Computed values

Crystal	Symmetry	Case	measured	Functional	Remark	Result
trigonal CuAs	P3̄m1, #164	-	-	DFT (r2SCAN)	-	volume 17.6 Å³/atom
rhombohedral Zr₃S₂SeTe₃	R3, #146	-	-	r2SCAN+rVV10	-	elastic constant C33 34.76 GPa; elastic constant C44 10.68 GPa; Poisson's ratio (Hill average) 0.224
tetragonal Cs₂Cd₂F₄BrCl	I4mm, #107	-	-	DFT (r2SCAN)	without LO-TO splitting	top optical phonon 416 cm-1
monoclinic ordered TiPtS₃Te₀.₅Se₀.₅	Cm, #8	lattice parameters set to Sn₂Pt₂S₆TeSe values	-	rVV10	-	lowest optical phonon at the zone centre (negative if imaginary) -25.05 cm⁻¹
orthorhombic Ga₂GeO₅	Cmcm, #63	-	-	DFT (r2SCAN)	-	lowest optical phonon at the zone centre (negative if imaginary) 89.58 cm⁻¹
wurtzite boron nitride	-	-2.4% [112̄0] uniaxial strain	BN (hexagonal (h-BN), P63/mmc): smallest direct gap 6.45 eV (film, doped, 300 K, photocurrent excitation spectroscopy)	DD-r2SCANH	-	computed smallest direct gap 10.66 eV
monoclinic BeCdZn₂S₄	Cm, #8	-	-	DFT (r2SCAN)	without LO-TO splitting	top optical phonon 546 cm-1
trigonal ordered Mg₀.₅Hg₀.₅Se₀.₅Te₀.₅	P3m1, #156	-	-	hybrid DFT (HSE06)	-	mean electron mass 0.08 m_e
1T-titanium diselenide	-	strained +1.5% in shear between [11̄00] and [0001]	-	rMS-RPBEl	-	density of states within about 0.2 eV of the Fermi level 0.243 states/eV per atom; mean Fermi velocity 3.399 10⁵ m/s
InGa5P6	R3	-	-	DFT (PBEsol)	-	bulk modulus 81 GPa
CdSc3C	Pm-3m	-	-	DFT (r2SCAN)	-	density 4.564 g/cm³; mean distance to the nearest neighbour 2.465 Å; lattice constant a 4.552 Å; mean distance from the C site to its 6 nearest neighbours 2.276 Å
hexagonal HfZr₂	P6/mmm, #191	under biaxial strain of -1% in the (0001) plane	-	AM05	-	density of states within about 0.2 eV of the Fermi level 0.735 states/eV per atom; mean Fermi velocity 4.021 10⁵ m/s; energy relative to the unstrained cell 3.521 meV/atom; mean in-plane stress, positive in tension -2.518 GPa